Calculated properties

When Nb1 Si2 Ti3 (Cmmm) is calculated with r2SCAN, the electrical resistivity at 300 K is 47.8 μΩ·cm.
We ran PBEsol on Ba1 Pd1 Te1 (P-6m2) and found that its single-crystal elastic constant C33 is 75.19 GPa, its single-crystal elastic constant C44 is 26.43 GPa, its ν_H is 0.293, its polycrystalline longitudinal sound velocity is 3.616 km/s, its aggregate shear-wave velocity V_S is 1.955 km/s and its Debye temperature (elastic) is 213.4 K.
When antiperovskite Ti3InN is calculated with N12, the cell volume per atom is 14.2 Å3/atom.
We ran PBEsol on Rb1 Sc1 Te2 (R-3m) and found that its E_f is -1.24 eV per atom.
We ran PBEsol on O1 Zn1 (F-43m) and found that its cell volume per atom is 11.8 Å3/atom. Measurements on O1 Zn1 (P63mc) find a volume of 11.90 Å³/atom (298 K, diffraction).
We ran PBEsol on Cu1 In1 Nb1 Ni1 (F-43m) (remark: without LO-TO splitting) and found that its top zone-centre optical mode is 189 1/cm.
When Ag1 Cu3 Ta6 (Amm2) is calculated with PBEsol (remark: without LO-TO splitting), the top zone-centre optical mode is 205 1/cm.
We ran PBEsol on Rb2LiBi (Cmcm) (remark: without LO-TO splitting) and found that its top zone-centre optical mode is 407 1/cm.
When Zn2PAt (I-42d) is calculated with PBEsol, the frequency of the lowest Γ-point optical mode (negative values denote imaginary frequencies) is 45.39 1/cm.
When TlZnRhI6 (P312) (on the lattice of TlCdRhI6) is calculated with r2SCAN+D3(BJ)-ATM+SOC, the calculated E_g (direct) is 1.237 eV.
When Mo1 Pt4 V1 (Pmmm) (with the lattice vectors of NbMoPt4) is calculated with LDA, the calculated band gap is 0.00 eV.
We ran HSE06 on Ni2 O4 Si1 (Fd-3m) (-1.6% (110) biaxial strain) and found that its highest spin magnetic moment among all atomic sites is 1.737 μ_B, its ΔE vs. the undeformed cell is 6.013 meV/atom and its avg. in-plane stress (+ = tension) is -6.548 GPa. In experiments on unstrained Ni2 O4 Si1 (Pnma), the ordered moment is 2.08 μB (for Ni, 2 K, neutron powder diffraction).